Relaxed structures from a DFT study of Co on Y's site in YOF (R-3m)

They can include metastable forms and reference structures, such as a clean host or a free molecule. Learned potentials proposed many of the starting structures, and made any amorphous part.

A periodic cell (CoF22O22Y21, charge +3, atomic moments summing to 2.9 μB), relaxed in r2SCAN with forces of up to 0.34 eV/Å left:
66
Lattice="7.5924 -6.5752 0 -7.5924 -2.1917 6.2998 -1.8981 -7.6711 -6.2998" pbc="T T T"
F -0.194 -8.682 -5.436
Y 3.618 -13.05 -4.83
Y -1.931 -9.925 -4.602
Y 1.854 -9.823 -4.517
O 1.862 -7.59 -4.004
O 1.987 -14.154 -3.895
O 3.751 -11.078 -3.901
O -0.044 -10.96 -3.948
O -2.156 -7.504 -3.87
O -2.612 -7.269 -2.547
O 5.699 -9.762 -2.355
O -0.048 -13.2 -2.264
O 1.916 -9.799 -2.263
O -1.757 -9.638 -2.181
O -0.15 -6.808 -2.168
Y 5.705 -7.613 -1.795
Y 0.099 -11.033 -1.718
Y -3.889 -10.946 -1.674
Y 3.857 -10.767 -1.672
Y -5.834 -7.813 -1.667
Y 1.984 -7.642 -1.714
Y -0.074 -4.359 -1.684
Co -1.355 -8 -1.567
F 2.267 -12.258 -1.101
F -1.938 -11.95 -0.767
F 1.797 -5.503 -0.767
F 3.838 -8.707 -0.672
F -1.97 -5.241 -0.651
F -0.018 -2.215 -0.666
F -5.793 -11.96 -0.611
F -7.606 -8.819 -0.64
F -4.032 -8.845 -0.638
F 0.096 -8.844 -0.589
F -1.888 -7.662 0.399
F -1.933 -14.244 0.64
F 0.115 -11.2 0.587
F 3.676 -4.35 0.631
F -5.824 -7.559 0.678
F 1.971 -7.602 0.736
F 5.749 -7.6 0.671
F 0.016 -4.351 0.726
F -3.897 -4.308 0.72
F -3.822 -11.057 0.771
Y -1.9 -12.068 1.72
Y -3.777 -8.754 1.667
Y -7.569 -8.713 1.697
Y -1.945 -5.452 1.699
Y 0.003 -8.717 1.753
Y 3.784 -8.744 1.765
Y -5.708 -5.475 1.79
Y 1.859 -5.476 1.768
O -1.862 -9.835 2.191
O -3.797 -6.584 2.235
O 1.836 -9.846 2.295
O -0.07 -6.544 2.267
O -7.635 -6.655 2.4
O -1.869 -3.238 2.352
O -3.782 -8.752 3.968
O -0.027 -8.71 4.025
O -5.738 -5.473 3.999
O -1.988 -5.43 4.013
O -3.879 -2.243 3.969
Y -3.858 -6.555 4.506
Y -0.085 -6.518 4.537
Y -5.765 -3.3 4.554
F -1.979 -7.611 5.559

A periodic cell (CoF22O22Y21, charge -3, atomic moments summing to 1.2 μB), relaxed in r2SCAN with forces of up to 0.14 eV/Å left:
66
Lattice="7.5924 -6.5752 0 -7.5924 -2.1917 6.2998 -1.8981 -7.6711 -6.2998" pbc="T T T"
F 0.071 -8.792 -5.658
Y 1.934 -9.851 -4.569
Y 3.823 -13.181 -4.521
Y -1.925 -9.799 -4.536
O -1.818 -7.605 -4.262
O 3.825 -10.963 -3.99
O 0.029 -10.914 -4.006
O 1.946 -7.675 -4.039
Co -2.769 -8.152 -2.451
O 0.003 -13.117 -2.279
O -1.851 -9.892 -2.296
O 1.935 -9.844 -2.324
O 5.684 -9.802 -2.305
O -3.83 -6.502 -2.255
O 0.198 -6.447 -2.342
Y -3.791 -10.843 -1.791
Y -5.627 -7.691 -1.763
Y 3.824 -10.966 -1.721
Y 0.007 -10.891 -1.737
Y 1.866 -7.651 -1.731
Y 5.684 -7.641 -1.738
Y -0.025 -4.401 -1.716
F -5.66 -12.024 -0.714
F -1.905 -12.004 -0.72
F 1.88 -11.997 -0.671
F 3.78 -8.757 -0.674
F -7.583 -8.748 -0.682
F -0.03 -2.141 -0.678
F 0.168 -8.823 -0.615
F 1.952 -5.407 -0.631
F -1.889 -5.256 -0.599
F -4.065 -8.903 -0.488
F -1.871 -14.142 0.638
F 5.637 -7.664 0.625
F -3.755 -11.024 0.714
F -0.042 -10.968 0.697
F -5.741 -7.566 0.73
F 1.922 -7.606 0.695
F -3.866 -4.362 0.716
F 0.056 -4.335 0.705
F 3.827 -4.328 0.687
F -1.927 -7.65 0.803
Y -1.911 -12.036 1.733
Y -3.782 -8.722 1.75
Y -0.031 -8.709 1.684
Y -1.907 -5.487 1.701
Y -5.729 -5.438 1.747
Y -7.557 -8.725 1.779
Y 3.813 -8.72 1.757
Y 1.899 -5.419 1.752
O -1.925 -3.339 2.233
O -1.906 -9.835 2.3
O 1.837 -9.826 2.271
O -7.624 -6.505 2.307
O -3.831 -6.533 2.322
O 0.017 -6.533 2.288
O 3.736 -6.518 2.262
O -3.792 -8.729 4.036
O -0.028 -8.715 4.006
O -1.89 -5.47 3.996
O -5.71 -5.441 4.028
O -3.904 -2.224 3.972
Y -3.792 -6.523 4.578
Y 0.011 -6.517 4.572
Y -5.739 -3.257 4.568
F -1.895 -7.633 5.632

A periodic cell (CoF44O44Y43, atomic moments summing to 3.8 μB), relaxed in r2SCAN:
132
Lattice="-1.8981 -1.0959 12.5995 -11.3886 2.1917 -6.2998 3.7962 -10.9587 -6.2998" pbc="T T T"
O -7.567 -8.781 -10.53
Co -7.526 -8.805 -8.572
O -5.946 -7.823 -8.589
O -7.576 -4.392 -8.636
Y -3.814 -8.817 -8.013
Y -5.735 -5.506 -8.012
F -3.885 -6.643 -7.086
F -1.911 -9.888 -6.998
F -9.444 -3.319 -6.991
F -7.571 -6.38 -6.887
F -1.932 -5.511 -5.652
F -9.425 1.057 -5.653
F 0.006 -8.788 -5.636
F -3.729 -8.725 -5.589
F -9.537 -5.473 -5.586
F -5.607 -5.472 -5.589
F -7.6 -2.179 -5.594
F -7.573 -8.777 -5.544
Y -5.701 -9.855 -4.597
Y -1.88 -9.874 -4.555
Y 1.902 -9.87 -4.623
Y -7.576 -6.614 -4.594
Y -3.772 -6.583 -4.553
Y 0.02 -6.6 -4.559
Y -9.474 -3.301 -4.555
Y -5.674 -3.307 -4.564
Y -7.575 -0.013 -4.577
O -5.66 -7.672 -4.006
O -1.857 -7.68 -3.996
O 1.912 -7.712 -4.012
O -7.578 -4.398 -4.019
O -3.765 -4.384 -3.991
O -9.522 -1.082 -3.977
O -5.67 -1.11 -4.022
O 2.137 -10 -2.319
O -5.672 -9.868 -2.293
O -1.862 -9.889 -2.29
O -7.569 -6.59 -2.286
O -3.759 -6.589 -2.293
O 0.049 -6.611 -2.28
O -9.463 -3.274 -2.285
O -5.679 -3.305 -2.296
O -1.864 -3.299 -2.292
O -7.556 -0.025 -2.335
O -3.776 -0.009 -2.298
O -11.385 0.287 -2.291
Y -9.477 -7.672 -1.757
Y -5.663 -7.678 -1.75
Y -1.872 -1.105 -1.765
Y -1.856 -7.695 -1.734
Y 1.972 -7.732 -1.726
Y -7.577 -4.397 -1.748
Y -3.768 -4.394 -1.736
Y 0.024 -4.425 -1.745
Y -9.457 -1.057 -1.717
Y -5.665 -1.115 -1.749
F 0.093 -8.827 -0.751
F -7.574 -8.785 -0.692
F -3.765 -8.78 -0.683
F -9.482 -5.471 -0.707
F -5.66 -5.484 -0.68
F -1.874 -5.495 -0.683
F -7.567 -2.182 -0.688
F -3.788 -2.216 -0.707
F 0.025 -2.2 -0.695
F -9.288 0.979 -0.598
F -9.467 -7.64 0.65
F -1.916 -1.131 0.649
F -0.023 -10.921 0.713
F -5.676 -7.683 0.67
F -1.851 -7.692 0.675
F -7.58 -4.42 0.687
F -3.755 -4.384 0.707
F 0.026 -4.397 0.666
F -9.493 -1.178 0.699
F -5.65 -1.105 0.695
Y -7.564 -8.771 1.651
Y -3.787 -8.781 1.744
Y 0.012 -8.772 1.739
Y -9.469 -5.495 1.72
Y -5.681 -5.495 1.743
Y -1.88 -5.484 1.749
Y -11.373 -2.209 1.736
Y -7.581 -2.201 1.73
Y -3.78 -2.202 1.722
Y 0.019 -2.216 1.654
O -1.905 -9.865 2.297
O 1.902 -9.862 2.293
O -5.722 -9.842 2.323
O -7.566 -6.638 2.32
O -3.78 -6.592 2.286
O 0.003 -6.562 2.307
O -9.469 -3.313 2.291
O -5.683 -3.31 2.274
O -1.832 -3.28 2.319
O -11.364 -0.029 2.287
O -7.576 -0.008 2.275
O -3.748 0.007 2.305
O -3.801 -8.785 4.019
O 0.002 -8.762 4.005
O -5.7 -5.493 4.018
O -1.906 -5.472 4.018
O -11.377 -2.217 3.996
O -7.57 -2.205 4
O -3.802 -2.21 3.963
Y -11.361 -0.014 4.537
Y -1.897 -9.868 4.556
Y -3.795 -6.586 4.562
Y 0.01 -6.563 4.56
Y -9.475 -3.302 4.553
Y -5.688 -3.303 4.557
Y -1.903 -3.245 4.582
Y -7.567 -0.008 4.551
Y -3.713 -0.036 4.572
F 0.011 -4.284 5.512
F 0.021 -10.968 5.599
F -1.887 -7.674 5.617
F -7.614 -4.41 5.606
F -3.774 -4.369 5.607
F -9.455 -1.122 5.586
F -5.661 -1.111 5.612
F -2.064 -1.218 5.706
F 0.024 -6.553 6.962
F -1.858 -3.366 7.013
F -5.69 -3.313 6.97
F -7.603 -0.003 6.994
Y -3.775 -4.393 8.032
Y -5.672 -1.103 8.023
Y -1.852 -1.089 7.999
O -1.894 -5.528 8.588
O -3.777 -2.203 8.568
O -1.871 -1.104 10.3

A periodic cell (CoF44O44Y43, charge +2), relaxed in r2SCAN:
132
Lattice="-1.8981 -1.0959 12.5995 -11.3886 2.1917 -6.2998 3.7962 -10.9587 -6.2998" pbc="T T T"
O -7.582 -8.765 -10.483
Co -7.586 -8.76 -8.728
O -6.111 -7.922 -8.636
O -7.586 -4.337 -8.649
Y -3.729 -8.87 -7.979
Y -5.743 -5.406 -7.985
F -3.99 -6.706 -7.213
F -1.897 -9.899 -6.995
F -9.441 -3.288 -6.991
F -7.581 -6.334 -6.918
F -1.98 -5.544 -5.691
F -7.573 -8.765 -5.579
F 0 -8.793 -5.648
F -3.704 -8.706 -5.599
F -5.584 -5.459 -5.611
F -9.562 -5.443 -5.602
F -7.632 -2.146 -5.565
F -9.47 1.089 -5.628
Y 1.848 -9.824 -4.724
Y -5.71 -9.839 -4.619
Y -7.566 -6.614 -4.618
Y 0.003 -6.589 -4.56
Y -5.672 -3.303 -4.551
Y -7.572 -0.014 -4.565
Y -1.892 -9.865 -4.536
Y -3.774 -6.576 -4.544
Y -9.466 -3.302 -4.528
O -5.656 -7.664 -4.02
O -1.846 -7.678 -3.983
O 1.898 -7.738 -3.977
O -7.576 -4.403 -4.025
O -3.763 -4.381 -3.982
O -5.663 -1.109 -4.018
O -9.566 -1.062 -3.925
O 2.333 -10.09 -2.345
O -5.687 -9.851 -2.309
O -1.893 -9.893 -2.274
O -7.558 -6.587 -2.301
O -3.752 -6.585 -2.302
O 0.042 -6.573 -2.266
O -9.432 -3.285 -2.258
O -5.675 -3.302 -2.287
O -1.869 -3.281 -2.301
O -7.519 -0.05 -2.336
O -3.761 -0.001 -2.304
O -11.376 0.505 -2.336
Y -9.464 -7.658 -1.783
Y -5.655 -7.667 -1.767
Y 0 -4.397 -1.761
Y -1.866 -1.096 -1.797
Y -1.862 -7.683 -1.729
Y 1.964 -7.586 -1.689
Y -7.556 -4.418 -1.741
Y -3.762 -4.387 -1.729
Y -9.364 -1.107 -1.673
Y -5.626 -1.127 -1.745
F 0.2 -8.881 -0.875
F -7.578 -8.774 -0.705
F -3.772 -8.764 -0.672
F -9.486 -5.496 -0.695
F -5.639 -5.475 -0.664
F -1.886 -5.48 -0.675
F -7.535 -2.175 -0.653
F -3.767 -2.203 -0.69
F 0.02 -2.184 -0.702
F -9.254 0.97 -0.623
F -0.034 -10.9 0.699
F -9.471 -7.678 0.666
F -5.685 -7.677 0.663
F -1.8 -7.702 0.652
F -7.589 -4.443 0.705
F -3.73 -4.351 0.748
F 0.027 -4.386 0.66
F -9.505 -1.178 0.688
F -5.606 -1.073 0.735
F -1.889 -1.096 0.662
Y -7.512 -8.736 1.58
Y 0.017 -2.268 1.585
Y -3.783 -8.779 1.741
Y 0.018 -8.761 1.745
Y -9.47 -5.475 1.718
Y -5.672 -5.48 1.747
Y -11.384 -2.196 1.735
Y -7.588 -2.187 1.74
Y -3.785 -2.191 1.733
Y -1.877 -5.486 1.759
O -1.906 -9.857 2.287
O 1.907 -9.843 2.274
O -3.777 -6.598 2.275
O 0.006 -6.542 2.325
O -9.476 -3.294 2.289
O -5.695 -3.302 2.27
O -11.37 -0.015 2.27
O -7.588 0.008 2.265
O -5.752 -9.819 2.364
O -7.568 -6.664 2.351
O -1.796 -3.255 2.37
O -3.701 0.055 2.37
O -3.783 -8.796 4.026
O 0.008 -8.754 3.992
O -5.706 -5.476 4.026
O -1.932 -5.487 4.033
O -11.4 -2.194 3.977
O -7.586 -2.178 4.008
O -3.846 -2.226 3.965
Y -1.884 -9.858 4.537
Y -9.494 -3.249 4.55
Y -11.371 0.008 4.512
Y -3.807 -6.607 4.556
Y 0.013 -6.564 4.564
Y -5.725 -3.3 4.56
Y -1.993 -3.297 4.623
Y -3.832 -0.09 4.62
Y -7.611 0.016 4.552
F 0.01 -4.175 5.395
F 0.025 -10.952 5.588
F -1.872 -7.678 5.63
F -7.649 -4.386 5.609
F -3.794 -4.373 5.61
F -9.498 -1.094 5.596
F -5.682 -1.103 5.622
F -2.091 -1.22 5.666
F 0.03 -6.53 6.96
F -1.856 -3.371 6.989
F -5.703 -3.317 6.961
F -7.638 0.008 7.009
Y -3.791 -4.388 8.025
Y -5.679 -1.101 8.025
Y -1.847 -1.07 7.973
O -3.772 -2.195 8.539
O -1.915 -5.527 8.568
O -1.876 -1.087 10.279

A periodic cell (CoF44O44Y43, charge -2, atomic moments summing to 2 μB), relaxed in r2SCAN:
132
Lattice="-1.8981 -1.0959 12.5995 -11.3886 2.1917 -6.2998 3.7962 -10.9587 -6.2998" pbc="T T T"
O -7.624 -8.749 -10.551
Co -6.925 -9.152 -8.632
O -5.66 -7.681 -8.587
O -7.576 -4.375 -8.605
Y -3.82 -8.798 -8.028
Y -5.731 -5.535 -8.013
F -1.891 -9.881 -6.97
F -3.787 -6.584 -6.963
F -9.47 -3.291 -6.963
F -7.591 -6.395 -6.892
F -0.009 -8.763 -5.601
F -3.747 -8.74 -5.569
F -9.537 -5.472 -5.564
F -5.637 -5.477 -5.569
F -1.888 -5.477 -5.594
F -7.569 -2.203 -5.607
F -9.427 1.057 -5.645
F -7.585 -8.77 -5.44
Y -5.711 -9.851 -4.564
Y -7.589 -6.612 -4.588
Y -9.485 -3.293 -4.554
Y -5.682 -3.304 -4.559
Y -7.582 -0.005 -4.559
Y -1.892 -9.873 -4.543
Y 1.886 -9.862 -4.522
Y -3.774 -6.58 -4.544
Y 0.019 -6.583 -4.537
O -5.657 -7.66 -3.976
O -1.876 -7.671 -3.976
O 1.915 -7.633 -4.024
O -7.585 -4.393 -4.007
O -3.771 -4.383 -3.98
O -9.462 -1.119 -4.019
O -5.67 -1.113 -4.008
O -5.682 -9.867 -2.269
O -1.894 -9.868 -2.274
O 1.732 -9.776 -2.348
O -7.589 -6.585 -2.281
O -3.776 -6.577 -2.264
O 0.013 -6.582 -2.262
O -9.484 -3.284 -2.288
O -5.69 -3.306 -2.29
O -1.88 -3.291 -2.272
O -11.369 -0.023 -2.296
O -7.541 -0.028 -2.302
O -3.787 -0.006 -2.281
Y -9.491 -7.672 -1.72
Y -5.689 -7.675 -1.722
Y -1.873 -7.685 -1.709
Y 1.93 -7.73 -1.719
Y -7.595 -4.39 -1.74
Y -3.784 -4.388 -1.718
Y 0.019 -4.4 -1.71
Y -9.477 -1.058 -1.736
Y -5.678 -1.113 -1.731
Y -1.882 -1.093 -1.723
F -7.584 -8.773 -0.678
F -3.787 -8.772 -0.668
F -9.489 -5.453 -0.699
F -5.69 -5.483 -0.678
F -1.889 -5.479 -0.664
F -7.586 -2.203 -0.685
F -3.808 -2.217 -0.698
F 0.014 -2.195 -0.684
F -0.033 -8.755 -0.622
F -9.326 0.999 -0.543
F -0.035 -10.929 0.736
F -5.684 -7.67 0.692
F -1.915 -7.657 0.718
F -9.483 -7.609 0.657
F -7.589 -4.393 0.683
F -3.797 -4.399 0.696
F 0.005 -4.389 0.695
F -9.489 -1.15 0.724
F -5.708 -1.118 0.681
F -1.948 -1.137 0.654
Y -7.601 -8.796 1.739
Y -9.482 -5.485 1.738
Y -11.377 -2.204 1.749
Y -7.592 -2.198 1.739
Y -3.801 -2.204 1.736
Y 0.018 -2.172 1.737
Y -3.796 -8.766 1.757
Y -0.013 -8.758 1.76
Y -5.705 -5.499 1.757
Y -1.9 -5.466 1.765
O -5.658 -9.872 2.285
O -1.911 -9.863 2.323
O 1.87 -9.847 2.318
O -7.592 -6.59 2.301
O -3.798 -6.573 2.317
O -0.013 -6.56 2.319
O -9.479 -3.295 2.306
O -5.706 -3.314 2.292
O -1.893 -3.283 2.296
O -11.379 -0.034 2.317
O -7.588 -0.009 2.304
O -3.829 -0.041 2.273
O -3.796 -8.768 4.034
O -0.012 -8.754 4.036
O -5.7 -5.494 4.029
O -1.905 -5.464 4.033
O -11.375 -2.208 4.029
O -7.579 -2.205 4.013
O -3.813 -2.221 3.988
Y -1.902 -9.865 4.589
Y -3.801 -6.573 4.586
Y -0.002 -6.551 4.581
Y -9.476 -3.308 4.576
Y -5.688 -3.303 4.571
Y -1.878 -3.228 4.58
Y -11.377 -0.006 4.575
Y -7.575 -0.01 4.574
Y -3.743 -0.006 4.577
F -0.001 -10.959 5.611
F -1.9 -7.665 5.635
F -7.588 -4.402 5.63
F -3.792 -4.38 5.636
F 0.011 -4.371 5.62
F -9.453 -1.117 5.608
F -5.688 -1.119 5.631
F -2.064 -1.19 5.702
F 0.003 -6.556 6.985
F -5.683 -3.305 6.997
F -1.877 -3.338 7.027
F -7.569 -0.007 6.991
Y -5.68 -1.099 8.043
Y -1.866 -1.078 8.01
Y -3.777 -4.383 8.053
O -1.89 -5.495 8.622
O -3.784 -2.197 8.598
O -1.885 -1.097 10.316

A periodic cell (CoF44O44Y43, charge -4, atomic moments summing to 1.9 μB), relaxed in r2SCAN:
132
Lattice="-1.8981 -1.0959 12.5995 -11.3886 2.1917 -6.2998 3.7962 -10.9587 -6.2998" pbc="T T T"
O -7.506 -8.723 -10.534
O -5.476 -7.555 -8.645
O -7.574 -4.364 -8.617
Y -3.838 -8.769 -8.02
Y -5.707 -5.529 -8.027
F -1.895 -9.878 -6.972
F -9.45 -3.285 -6.965
F -3.738 -6.539 -6.9
F -7.559 -6.366 -6.871
F -9.401 1.063 -5.659
F -3.763 -8.708 -5.568
F -0.023 -8.732 -5.623
F -9.537 -5.475 -5.565
F -5.622 -5.463 -5.551
F -1.863 -5.477 -5.561
F -7.566 -2.2 -5.616
F -7.591 -8.767 -5.428
Y -5.718 -9.853 -4.598
Y -1.93 -9.85 -4.552
Y -7.595 -6.606 -4.596
Y -9.497 -3.272 -4.553
Y -5.683 -3.3 -4.554
Y -7.591 -0.018 -4.567
Y 1.906 -9.962 -4.499
Y -3.773 -6.568 -4.529
Y 0.032 -6.6 -4.525
O -5.667 -7.655 -3.981
O -1.878 -7.654 -3.967
O 1.909 -7.649 -4.003
O -7.588 -4.387 -4.016
O -3.77 -4.375 -3.973
O -9.45 -1.114 -4.023
O -5.666 -1.116 -4.013
O -5.692 -9.863 -2.282
O -1.927 -9.858 -2.278
O -7.599 -6.582 -2.288
O -3.787 -6.576 -2.251
O -9.493 -3.294 -2.295
O -5.699 -3.305 -2.29
O -1.88 -3.298 -2.27
O -11.307 -0.116 -2.263
O -7.547 -0.016 -2.318
O -3.792 -0.004 -2.284
O 1.845 -9.751 -2.25
O 0.01 -6.581 -2.249
Y -7.608 -4.388 -1.751
Y -9.5 -7.668 -1.709
Y -5.696 -7.679 -1.729
Y -1.874 -7.703 -1.71
Y 1.946 -7.704 -1.713
Y -3.789 -4.383 -1.704
Y 0.02 -4.399 -1.703
Y -9.485 -1.056 -1.732
Y -5.691 -1.102 -1.728
Y -1.889 -1.099 -1.736
F -7.58 -8.762 -0.696
F -3.808 -8.777 -0.665
F -5.718 -5.488 -0.698
F -1.894 -5.493 -0.673
F -9.5 -5.449 -0.713
F -7.587 -2.204 -0.695
F -3.816 -2.217 -0.709
F 0.017 -2.202 -0.698
F -0.034 -8.754 -0.632
F -9.289 1.004 -0.583
F -9.482 -7.594 0.637
F -7.607 -4.374 0.647
F -1.943 -1.128 0.564
F -0.042 -10.932 0.748
F -5.679 -7.666 0.682
F -1.925 -7.695 0.705
F -3.828 -4.427 0.662
F 0.024 -4.431 0.669
F -9.503 -1.144 0.717
F -5.728 -1.114 0.661
Y -9.498 -5.492 1.732
Y -5.705 -5.469 1.745
Y -11.384 -2.204 1.739
Y -7.577 -2.201 1.725
Y -7.574 -8.763 1.784
Y -3.811 -8.781 1.768
Y -0.012 -8.774 1.751
Y -1.914 -5.519 1.753
Y -3.688 -2.134 1.818
Y -0.07 -2.145 1.793
O -1.913 -3.43 2.217
O -3.925 0.049 2.226
O -5.649 -9.906 2.274
O -1.918 -9.869 2.323
O 1.87 -9.85 2.323
O -3.823 -6.594 2.31
O -0.003 -6.583 2.308
O -7.603 -6.527 2.262
O -9.487 -3.292 2.288
O -5.722 -3.311 2.278
O -11.38 -0.034 2.322
O -7.612 -0.011 2.286
Co -0.994 -0.583 3.79
O -3.794 -8.767 4.039
O -0.018 -8.763 4.034
O -5.696 -5.5 4.019
O -1.912 -5.507 4.021
O -3.935 -2.286 4.044
O -11.373 -2.207 4.03
O -7.6 -2.196 3.999
Y -1.897 -3.166 4.511
Y -3.686 -0.076 4.515
Y -1.906 -9.862 4.597
Y -3.797 -6.569 4.586
Y -0.022 -6.547 4.571
Y -9.479 -3.307 4.554
Y -5.73 -3.323 4.565
Y -11.376 -0.008 4.592
Y -7.575 -0.003 4.558
F -0.006 -10.959 5.599
F -1.901 -7.663 5.639
F -7.607 -4.393 5.645
F -9.448 -1.12 5.596
F -5.722 -1.118 5.644
F -3.813 -4.419 5.661
F 0.008 -4.429 5.652
F -2.049 -1.193 5.8
F -0.005 -6.585 6.993
F -5.69 -3.311 7.006
F -1.88 -3.349 7.047
F -7.572 -0.008 6.982
Y -3.765 -4.391 8.044
Y -5.683 -1.097 8.03
Y -1.865 -1.083 8.041
O -1.88 -5.5 8.631
O -3.79 -2.2 8.594
O -1.886 -1.097 10.33

A periodic cell (CoF44O44Y43, charge +1, atomic moments summing to 4.7 μB), relaxed in r2SCAN:
132
Lattice="-1.8981 -1.0959 12.5995 -11.3886 2.1917 -6.2998 3.7962 -10.9587 -6.2998" pbc="T T T"
O -7.582 -8.773 -10.566
Co -7.583 -8.771 -8.692
O -7.582 -4.368 -8.654
O -6.012 -7.867 -8.59
Y -3.791 -8.834 -8.01
Y -5.74 -5.47 -8.013
F -3.924 -6.662 -7.129
F -1.913 -9.887 -7.008
F -9.443 -3.307 -7.002
F -7.581 -6.348 -6.904
F 0.004 -8.79 -5.654
F -1.951 -5.517 -5.676
F -9.441 1.07 -5.651
F -7.577 -8.769 -5.556
F -3.718 -8.716 -5.598
F -9.558 -5.455 -5.601
F -5.604 -5.462 -5.606
F -7.618 -2.162 -5.59
Y 1.868 -9.844 -4.7
Y -1.892 -9.866 -4.556
Y -5.706 -9.845 -4.614
Y -7.573 -6.611 -4.613
Y -3.776 -6.576 -4.56
Y 0.008 -6.59 -4.568
Y -5.677 -3.303 -4.569
Y -7.576 -0.012 -4.581
Y -9.472 -3.299 -4.549
O -5.659 -7.664 -4.02
O -1.852 -7.676 -3.999
O 1.9 -7.737 -3.997
O -7.583 -4.398 -4.03
O -3.765 -4.378 -3.998
O -9.55 -1.069 -3.97
O -5.67 -1.105 -4.03
O 2.236 -10.05 -2.294
O -5.684 -9.855 -2.307
O -1.88 -9.888 -2.292
O -7.567 -6.584 -2.301
O -3.756 -6.584 -2.305
O 0.045 -6.588 -2.284
O -9.454 -3.27 -2.281
O -5.682 -3.299 -2.304
O -1.866 -3.286 -2.307
O -7.549 -0.029 -2.348
O -3.771 0 -2.309
O -11.375 0.377 -2.284
Y -9.473 -7.66 -1.778
Y -5.662 -7.666 -1.768
Y -7.571 -4.4 -1.754
Y 0.011 -4.407 -1.764
Y -5.654 -1.114 -1.758
Y -1.873 -1.098 -1.793
Y -1.862 -7.686 -1.74
Y 1.966 -7.654 -1.714
Y -3.769 -4.385 -1.744
Y -9.428 -1.067 -1.71
F 0.141 -8.851 -0.822
F -7.581 -8.776 -0.701
F -3.772 -8.766 -0.686
F -9.488 -5.472 -0.716
F -5.65 -5.474 -0.68
F -1.88 -5.484 -0.689
F -7.555 -2.17 -0.68
F -3.786 -2.208 -0.713
F 0.021 -2.189 -0.702
F -9.267 0.975 -0.606
F -9.473 -7.641 0.645
F -1.918 -1.117 0.641
F -0.038 -10.902 0.698
F -5.688 -7.676 0.659
F -1.825 -7.694 0.654
F -7.589 -4.431 0.687
F -3.742 -4.362 0.719
F 0.026 -4.388 0.652
F -9.503 -1.175 0.686
F -5.627 -1.082 0.709
Y -7.537 -8.75 1.602
Y 0.017 -2.245 1.603
Y -3.79 -8.775 1.733
Y 0.009 -8.764 1.736
Y -9.473 -5.483 1.71
Y -5.678 -5.483 1.736
Y -1.881 -5.482 1.745
Y -11.381 -2.201 1.728
Y -7.588 -2.19 1.723
Y -3.786 -2.193 1.716
O -1.914 -9.856 2.284
O -5.74 -9.827 2.327
O 1.9 -9.848 2.277
O -7.57 -6.651 2.32
O -3.78 -6.591 2.271
O 0.002 -6.548 2.31
O -9.475 -3.302 2.283
O -5.691 -3.303 2.263
O -1.812 -3.263 2.331
O -11.37 -0.022 2.274
O -7.584 0.001 2.263
O -3.719 0.042 2.33
O -3.802 -8.783 4.013
O -0.001 -8.758 3.991
O -5.705 -5.486 4.011
O -1.921 -5.473 4.015
O -11.39 -2.203 3.982
O -7.58 -2.191 3.994
O -3.821 -2.216 3.95
Y -1.901 -9.859 4.535
Y -9.485 -3.277 4.543
Y -5.708 -3.301 4.548
Y -11.369 0 4.519
Y -7.592 0.006 4.542
Y -3.802 -6.59 4.551
Y 0.008 -6.56 4.554
Y -1.939 -3.262 4.59
Y -3.78 -0.064 4.587
F 0.006 -4.253 5.468
F 0.021 -10.959 5.591
F -1.885 -7.673 5.613
F -7.635 -4.402 5.593
F -3.785 -4.361 5.595
F -9.476 -1.109 5.579
F -5.669 -1.104 5.604
F -2.093 -1.219 5.687
F 0.023 -6.553 6.962
F -1.859 -3.365 6.992
F -5.703 -3.312 6.954
F -7.622 0.006 6.989
Y -3.785 -4.386 8.016
Y -5.679 -1.098 8.015
Y -1.854 -1.077 7.982
O -3.78 -2.197 8.544
O -1.906 -5.524 8.57
O -1.877 -1.092 10.284
